DFT results

* MoVZn6 (P4/mmm), +1.6% biaxial strain in the (100) plane: vdW-DF V/N 14.9 Å³/atom
* TiSn2Se6 (C2/m): PBE+D3(BJ) lattice parameter a 13.41 angstrom, lattice constant b 3.733 angstrom, c-axis lattice parameter 8.766 angstrom, crystallographic density Dx 5.854 g/cm³, average nearest-neighbor distance 2.638 angstrom, angle between the a and c axes of the conventional cell 101.1 deg
* ScN (P63/mmc), at 10 GPa: GGA-PBEsol V/N 12.5 Å³/atom; vs lab value: ScN (Fm-3m) at ambient pressure: volume = 10.94 Å³/atom (diffraction)
* I6K3Lu (Fm-3m): r2SCAN+rVV10 average electron effective mass 0.40 m0
* GeLi2S4Sr (I-42m), +1.6% biaxial strain in the (001) plane, other dimensions held: GGA-PBE theoretical band-gap energy 2.11 eV; vs lab value: unstrained GeLi2S4Sr (I-42m): band gap = 3.75 eV (powder, optical absorption edge)
* O6SnSr2Ti (Fm-3m), -2% biaxial strain in the (001) plane: GGA-PBEsol strain energy per atom 12.56 meV/atom, half-trace of the in-plane stress tensor (compression negative) -8.068 GPa
* sodium sulfide (P6_3/mmc): PBEsol+D3(BJ) total energy with respect to the Fm-3m structure 49.29 meV/atom
* Sn2Sb2SeTe4 (Cm): GGA-PBE (remark: doubtful: the gap is so narrow that the bands may be crossed or inverted) theoretical smallest direct gap 0.291 eV
* SeSnTe (P3m1), -0.75% uniaxial strain along [1-100]: DFT-LDA V/N 26.5 Å³/atom
* TiTeSe (P3m1): DFT-LDA (remark: doubtful: it includes the strain energy of another functional's geometry) ΔHf -0.93 eV per atom
* MoNb3S8 (Pmm2), +2% uniaxial strain along [001]: vdW-DF-C09 (remark: doubtful) density of states within about 0.4 eV of the Fermi energy 0.578 states/eV per atom
* Sr2CP2Cl2 (C2/m), -1% biaxial strain in the (001) plane: DFT-LDA V/N 25.0 Å³/atom
* CoNiSi2W2 (R-3m): DFT-LDA net spin moment 0.22 μB per atom
* HfZr4C2N3 (Cm), -1.6% biaxial strain in the (001) plane: GGA-PBE V/N 12.1 Å³/atom
* indium monosulfide, two-dimensional crystal, +1.5% biaxial strain in its plane: GGA-PBE strain energy per atom 2.531 meV/atom, average in-plane stress (tensile positive) 1.062 N/m
* MoO6W (P4mm), +0.8% uniaxial strain along [100]: MACE-MPA-0 (machine-learned potential) lowest ω_opt(Γ) (< 0 if imaginary) -123.8 1/cm
* AlIn2N3 (P3m1): GGA-PBE average electron effective mass 0.07 m0
* Ga3InTe4 (P3m1), +1% biaxial strain in the (0001) plane: DFT-LDA strain energy per atom 1.621 meV/atom, half-trace of the in-plane stress tensor (compression negative) 0.817 GPa
* ReSSe (P-3m1), on the lattice of WSSe: DFT-LDA density of states within about 0.2 eV of the Fermi energy 0.691 states/eV per atom
* Cr3Fe2O14Sr5 (P-3m1): PBE+U ΔHf -2.50 eV per atom
* C40 TaSi2 (P6422), -3% uniaxial strain along [1-100]: r²SCAN density of states within about 0.2 eV of the Fermi energy 0.345 states/eV per atom, strain energy per atom 16.25 meV/atom, σ_uniaxial (tensile > 0) -12.26 GPa
* cesium silver bismuth bromide double perovskite: r²SCAN theoretical smallest direct gap 2.681 eV; vs lab value: Cs2AgBiBr6 (Fm-3m): smallest direct gap = 2.5 eV (film, optical absorption)
* N5TaV4 (P-6m2): MS2 (remark: doubtful) density of states within about 0.2 eV of the Fermi energy 0.099 states/eV per atom
* CIn2S (R3m): DFT-LDA theoretical band-gap energy 0.00 eV